ordered In0.5Ga0.5AlO3 (space group R3), +1.6% biaxial strain in the (0001) plane, other dimensions held / PBE / average nearest-neighbor distance: 1.960 Å / shortest In–X distance (X in the first shell): 2.122 Å / first-shell In bond distance (max.): 2.306 Å
ordered SrHf0.5Ti0.5O3 (space group Amm2) / BLYP+U (remark: doubtful) / average electron effective mass: 1.82 m0
CaZn2Sb2 (space group P-3m1) / PET-OMAD-S (machine-learned potential) / volume: 24.7 Å³ per atom; vs expt.: volume = 25.50 Å³/atom (diffraction)
NiZnS2 (space group C2/m) / PET-OMat-S (machine-learned potential) / enthalpy of formation: -0.37 eV atom⁻¹
ordered Ge0.75Si0.25O2 (space group Cmmm), +1.5% biaxial strain in the (100) plane / PET-OMat-S (machine-learned potential) / ΔE vs. the undeformed cell: 7.615 meV atom⁻¹ / mean in-plane normal stress in the tension-positive convention: 8.417 GPa
WTiSe2Te2 (space group P-6m2) / vdW-DF-C09 / N(E) within ~0.2 eV of EF: 0.467 states/eV per atom
In5Al3P7As (space group Cm) / PBEsol / a-axis length: 8.119 Å / cell parameter along the b axis: 8.132 Å / cell parameter along the c axis: 12.18 Å / calculated density: 4.146 g/cm3 / average nearest-neighbor distance: 2.453 Å / angle β between the conventional lattice vectors a and c: 109.4 deg
In5P2AsBi2 (space group Cm), on the lattice of In5P2AsSb2 / HSEsol / calculated bandgap energy: 0.00 eV
Sr2TlAsI2 (space group P-6m2), +0.75% biaxial strain in the (0001) plane / PET-MAD-S 1.6 (machine-learned potential) (remark: without LO-TO splitting) / highest optical phonon frequency at Γ: 164 cm^-1
cadmium antimonide (space group Pbca), +1.5% biaxial strain in the (001) plane, other dimensions held / PBE / average nearest-neighbor distance: 2.874 Å / shortest Sb–X distance (X in the first shell): 2.864 Å / first-shell Sb bond distance (max.): 3.222 Å
CaV2P4O14 (space group P-1) / PBE+U / calculated E_CBM − E_VBM over the mesh k-points only (may exceed the true Eg, taken as 0 if below 0.1 eV): 2.09 eV
W2Mo2S7Se (space group Pm), -1.6% biaxial strain in the (001) plane / PBE+D3(BJ) / volume: 17.2 Å³ per atom
NbAlC2 (space group P3m1) / PET-OMat-S (machine-learned potential) (remark: doubtful) / lowest optical phonon frequency at Γ (imaginary shown as negative): 122.1 cm^-1
calcite-type sodium nitrate / GLLB-SC / calculated direct gap Eg,dir: 5.885 eV
Mn2Co (space group Fmmm) / PBEsol / calculated density: 8.828 g/cm3 / average nearest-neighbor distance: 2.370 Å / a-axis length: 2.678 Å / cell parameter along the b axis: 3.955 Å / cell parameter along the c axis: 11.99 Å / average of the 8 shortest interatomic distances from the Mn site: 2.391 Å
1T-hafnium diselenide (space group P-3m1), +1.5% biaxial strain in the (0001) plane / PET-OMat-S+D3(BJ) (machine-learned potential) / ΔE vs. the undeformed cell: 4.816 meV atom⁻¹ / mean in-plane normal stress in the tension-positive convention: 2.047 GPa